How well do first-principles methods describe rhombohedral NaN3?

Electronic dielectric constant: measured: 2.2 | calculated: DFT-PBEsol 2.347; DFT-r2SCAN 2.27; r²SCANh 2.25; DFT-HSE06 2.23; DFT (LDA) 2.439; r²SCAN shifted to the HSE06 gap 2.91
Density: measured: 1.846 g/cm³ (F5_1, trigonal) | calculated: HSE06+D3 1.91 g/cm³; DFT-r2SCAN 1.88 g/cm³; DFT-PBEsol 1.853 g/cm³; r²SCAN+rVV10 1.93 g/cm³; DFT-PBE 1.76 g/cm³; DFT-HSE06 1.81 g/cm³; r²SCANh 1.88 g/cm³
Static dielectric constant: measured: 6.4 | calculated: DFT-HSE06 5.2; DFT (LDA) 4.452; DFT-PBEsol 4.935; DFT-r2SCAN 4.58; r²SCANh 4.6; r²SCAN+rVV10 4.4
Lattice constant c: measured: 15.223 Å (diffraction); 15.214 Å (F5_1, trigonal); 15.2 Å (NaHF2 type, hexagonal axes); 15.209 Å (CsCl2I type) | calculated: DFT-r2SCAN 15.27 Å; DFT-HSE06 15.21 Å; DFT-PBEsol 15.26 Å